Benchmark for mertieite (Pd8Sb3)

Volume: calculated: r2SCAN meta-GGA 16.73 Å³/atom | lab: 16.37 Å³/atom (diffraction)